First-principles data

Formula, Symmetry, Theory, Result, measured
cesium stannate, "Cmcm, No. 63", HSE06, theoretical direct band gap 4.19 eV, -
SrFe3O5, "Cmcm, No. 63", r2SCAN+U, net spin moment 0.00 μB/atom, -
thallium monosulfide, "Pna2_1, No. 33", r²SCAN, formation energy -0.29 eV per atom, TlS (I4/mcm): formation enthalpy = -52.72 kJ/mol (298 K)
cubic antiperovskite Ca3AsN, -, r²SCAN, calculated density 3.26 g cm⁻³; E_hull (compound itself excluded from the hull) 6 meV per atom; cohesive energy (E_coh) 4.07 eV per atom, -
Os4Be2Si3, R-3m, r²SCAN, average volume per atom 12.8 Å³/atom, -
CrTaSiO6, "P4_2nm, No. 102", r2SCAN+U, maximum magnetic moment on an individual atom 2.41 μB; saturation magnetisation μ_0M_s 0.00 T; ferromagnetic stabilization energy relative to the lowest competing magnetic order -3 meV per magnetic atom, -
MnHfO3, "R-3, No. 148", PBE, average volume per atom 12.4 Å³/atom, -
thallium(I) iodide, "I4_1/a, No. 88", r2SCAN+rVV10, average volume per atom 37.8 Å³/atom, TlI (Pm-3m): volume = 36.99 Å³/atom (diffraction)
CdZnNCl, Pmm2, r²SCAN, theoretical energy band gap 0.86 eV, -
alpha-lithium nitride, -, HSE06, theoretical direct band gap 2.22 eV, -
rubidium dititanate, "C2/m, No. 12", r2SCAN+rVV10, average volume per atom 16.3 Å³/atom, -
Rb3Co3F14, C2/m, r2SCAN+U, theoretical energy band gap 2.21 eV, -